CHGNet 0.3.0 (machine-learned potential) predicts that scandium lead tantalum oxide (ScPb2TaO6) in Pmm2, #25 ((001) in-plane biaxial strain of +2%) has a total energy per atom referenced to zero strain of 7.462 meV/atom and a mean in-plane stress σ_∥ (positive = tensile) of 4.141 GPa. PET-OMAD-S+D3(BJ) (machine-learned potential) gives zinc-blende InAs in F-43m (-1.6% biaxial strain in the (001) plane) (remark: without LO-TO splitting) a highest phonon wavenumber at q = 0 (without LO–TO splitting) of 225 1/cm. In experiments on unstrained InAs (F-43m), the highest zone-centre phonon is 215 cm⁻¹ (polycrystal, far-infrared reflectivity). PET-OMat-S (machine-learned potential) gives tungsten thallium oxide (W3TlO9) in P6mm, #183 a mean atomic volume of 14.7 Å^3/atom. DFT-PBE gives SiO2 (silicon dioxide) in I41/amd, #141 a formation energy of -2.48 eV/atom. When SiO2 (phase not stated) is measured, the formation enthalpy is -911 kJ/mol. rev-vdW-DF2 gives ordered Si1.5Sn0.5C in P3m1, #156 (under an applied pressure of 2 GPa) a mean atomic volume of 14.4 Å^3/atom. GFN1-xTB (tight binding) gives GaAs (gallium(III) arsenide) in P63mc, #186 (at the lattice parameters of InAs) an elastic stiffness constant C44 of 20.89 GPa, a Poisson's ratio (Voigt–Reuss–Hill average) of 0.153, a longitudinal sound velocity v_l (polycrystalline) of 3.642 km s⁻¹, a polycrystalline transverse sound velocity of 2.331 km s⁻¹ and a Θ_D (elastic) of 250.8 K. When unstrained GaAs (F-43m) is measured, the longitudinal speed of sound is 5.24 km/s, the transverse speed of sound is 3.35 km/s (single crystal, 300 K, piezoelectrically active shear mode) and the Debye temperature is 344 K (0 K). When unstrained GaAs (sphalerite, F-43m) is measured, the Poisson's ratio is 0.29. DFT-r2SCAN gives ScCuSTe in Pmm2, #25 (-1% [001] uniaxial strain) (remark: without LO-TO splitting) a highest phonon wavenumber at q = 0 (without LO–TO splitting) of 376 1/cm. SevenNet-0 (machine-learned potential) predicts that Ag2CaSiO4 in I-42m, #121 has a formation energy of -1.81 eV/atom. DFT-PBE predicts that intermetallic FeCoPdNi in Pmmm, #47 (+3% [010] uniaxial strain, lateral dimensions fixed) has a total magnetic moment per atom of 1.42 μB/atom. Experimentally, unstrained Fe0.25Co0.25Ni0.25Pd0.25 (alloy, Fm-3m) has a saturation moment per atom of 1.458 μB (50 K, isothermal magnetization curve). DFT-PBEsol predicts that ordered Ba0.5Ca0.5TiO3 in Imm2, #44 (ε_biax = +2% in the (001) plane, all other strains zero) has a direction-averaged hole mass m_h (harmonic mean) of 1.343 mₑ, a total energy per atom referenced to zero strain of 10.72 meV/atom and a mean in-plane stress σ_∥ (positive = tensile) of 7.037 GPa. DFT-PBE predicts that magnesium lanthanum titanium oxide (MgLa2TiO6) in R-3, #148 has a unit-cell parameter a of 5.630 Å, a unit cell dimension c of 13.55 Å, a mass density of 5.974 g/cm³ and an avg. NN distance r_NN of 2.067 Å. DFT-PBEsol gives Pd (palladium) a mean atomic volume of 14.5 Å^3/atom. Experiment gives it a volume of 14.75 Å³/atom (diffraction). DFT-r2SCAN predicts that intermetallic In2NiAg in F-43m, #216 has a formation energy of 0.20 eV/atom. DFT-r2SCAN predicts that zirconium nickel antimonide (Zr3Ni3Sb4) in I-43d, #220 (under an applied pressure of 7.5 GPa) has a unit-cell parameter a of 8.937 Å, a mass density of 8.717 g/cm³, an avg. NN distance r_NN of 2.568 Å, a shortest Zr–X distance (X in the first shell) of 2.736 Å, a distance from Zr to its farthest first-shell neighbor of 3.100 Å and a volume change of -5.056 %. When Zr3Ni3Sb4 (I-43d) at ambient pressure is measured, a = 9.066 Å (Guinier powder X-ray diffraction). HSE06@PBE gives a two-dimensional crystal of GaS (gallium(II) sulfide) a calculated direct gap E_g,dir of 3.332 eV. PET-OMAD-S (machine-learned potential) gives Pt3Cd3Sn2 in Pm a formation energy of -0.29 eV/atom.